formula, space group, method, calculated E_g [eV], observed
HgBr2, R-3m, HSE06, 3.25, HgBr2 (Cmc21): band gap = 3.3 eV
NbKO₃, R3̄, HSE06, 5.50, -
ZnB₂Se₄, I4̄, r2SCAN, 2.69, -
W₂B₇, P321, r2SCAN, 0.00, -
KSbS2, C2/c, an optimally tuned hybrid with spin-orbit coupling, 2.58, "band gap = 1.67 eV (polycrystal, 300 K, database entry flagged as not calculated)"
Pb4Al2O7, P-3m1, DD-r2SCANH with spin-orbit coupling, 3.85, -
SnNBr, Pmmn, HSE06, 2.27, -
Al₃InSe₄, R3m, r2SCAN+rVV10, 1.48, -
Ge₂Se₃Cl₂, Imm2, HSE06, 1.96, -
Pt2ZrSe6, P-3m1, HSE06, 0.00, -
HfSeS, P3m1, HSE06, 1.47, -
YOBr, P4/nmm, HSE06, 5.61, -
CO₃Cl₂, Amm2, HSE06, 2.65, -
Cr₂S₃, R3̄c, r2SCAN, 0.91, Cr2S3 (phase not stated): band gap = 0.9 eV (n-type)
ZrCuTlTe₃, P2₁/m, HSE06, 0.65, -
RhNaCs₂F₆, P6₃mc, r2SCAN+rVV10, 2.80, -
Hg₂CuS₂I, Cmc2₁, HSE06, 0.82, -
TaNbO4Br2, Cm, HSE06+D3, 2.78, -
PbPtTh, F4̄3m, HSE06, 0.51, -
Li₄Br₃Cl, Pm3̄m, HSE06, 6.63, -
Cu₂Cs₂GeS₄, C222, HSE06, 2.55, -
beta1-ThK₂F₆, -, r2SCAN, 7.24, -
MgHg2ZnS4, I-42m, HSE06, 1.82, -
Sc₂Ba₃O₅Cl₂, I4/mmm, HSE06, 5.19, -